Computed values

| Compound | Symmetry | Case | Theory | Result | experimental value |
|---|---|---|---|---|---|
| ordered Ge2.5Si0.5N4 | R-3m | - | PET-OMat-S+D3(BJ) (machine-learned potential) | Voigt–Reuss–Hill shear modulus 186.5 GPa; isotropic Young's modulus in the Voigt–Reuss–Hill (VRH) scheme 439.1 GPa; single-crystal elastic constant C11 514.5 GPa; single-crystal elastic constant C12 114.5 GPa; single-crystal elastic constant C13 54.58 GPa; single-crystal elastic constant C33 566.5 GPa | - |
| BiScO3 | P3m1 | - | PBEsol | V/N 13.1 Å³/atom | BiScO3 (C2): volume 13.73 Å³/atom (diffraction) |
| LuScTa2O8 | P2 | - | PBE | V/N 12.4 Å³/atom | - |
| 2H-BaMnO3 | P63/mmc | +1.5% biaxial (0001) strain at constant perpendicular cell length | MACE-MPA-0 (machine-learned potential) | strain energy per atom 4.225 meV atom⁻¹; mean in-plane stress σ∥ (positive = tensile) 3.011 GPa | - |